Calculated properties

Q: What does PBEsol give for a neutral Vac_Hf center (4-fold site) in Hf2SnSiO8 (#119) (24-atom host supercell)?
A: The calculated widest gap near the Fermi level is 2.469 eV and the calculated gap between filled and empty levels is 0.000 eV.

Task: estimate the PBE result for a (11-20)-oriented surface of Ag2CuIn (#156) (t_film = 4.5 Å) (remark: doubtful).
Answer: density of states within about 0.2 eV of the Fermi level 0.432 states/eV per atom

Task: estimate the WC result for the (010) surface of CoNiSi2 (Pmn21) (5.1 Å film).
Answer: surface energy 2.93 J/m²

Q: What does PBE give for gamma-MoC (P-6m2)?
A: The volume is 10.4 Å³ per atom.

Task: estimate the PBEsol result for a (11-20)-oriented surface of Si9C (#160) (t_film = 5.5 Å).
Answer: density of states within about 0.2 eV of the Fermi level 0.328 states/eV per atom

Task: estimate the rev-vdW-DF2 result for a 2D sheet of orthorhombic GeS (#62) (3-layer-thick film).
Answer: ionization energy 5.11 eV
Experimentally, GeS (orthorhombic layered, Pnma) has an ionisation energy of 5.74 eV (XPS).

Q: What does PBEsol give for a (010)-oriented surface of ordered Hf0.5Ti0.5Si (#11) (t_film = 3.7 Å)?
A: The mean distance to the nearest neighbour is 2.529 Å, the distance between the film's outermost nuclei is 2.131 Å and the shortest distance between two atoms is 2.404 Å.

Task: estimate the r2SCAN result for Mn2Fe3 (#69) (remark: doubtful: it includes the strain energy of another functional's geometry).
Answer: formation energy 0.26 eV per atom

Q: What does LDA give for the (001) surface of Co2GeSi (P21) (9.0 Å film) (remark: doubtful: it includes the strain energy of another functional's geometry)?
A: The surface energy is 2.39 J/m².

Q: What does PBE+D3(BJ) give for CsCl-type CsBr (Pm-3m)?
A: The longitudinal speed of sound in a polycrystal is 2.465 km/s, the transverse speed of sound in a polycrystal is 1.420 km/s and the elastic Debye temperature is 137.2 K.
Experiment gives it a longitudinal speed of sound of 2.464 km/s (CsCl structure, polycrystal, derived from elastic constants and density, VRH average), a transverse speed of sound of 1.408 km/s (CsCl type, single crystal, 298 K, Hill average of single-crystal constants, ultrasonic pulse) and a Debye temperature of 136 K (from elastic constants).

Task: estimate the revPBE result for a neutral Va_V center in TiVO4 (#1) (36-atom host supercell).
Answer: net spin moment of the cell 0.993 μB and largest spin moment on one atom 0.388 μB

Task: estimate the PBEsol result for GaBN2 (#160).
Answer: formation energy -0.60 eV per atom